First-principles data

Calculations on monoclinic As10P2Ru4Th [C2/m] with r²SCAN yield a compression modulus of 145 GPa.
With r²SCAN, we obtain for rhombohedral Al2O5Si [R32] a compression modulus of 193 GPa. Experimentally, Al2O5Si (Pnma) has a bulk modulus of 171 GPa (single crystal, single-crystal X-ray diffraction to 5.29 GPa).